## CsGeI3 (space group R3m)
r2SCAN+rVV10 results
cell volume per atom: 42.0 A^3/atom
measured: volume 42.79 Å³/atom (293 K, diffraction)

## AgI (space group F-43m)
r2SCAN+rVV10 results
formation energy per atom: -0.25 eV per atom
measured: formation enthalpy -14.91 kcal/mol (zinc blende (γ))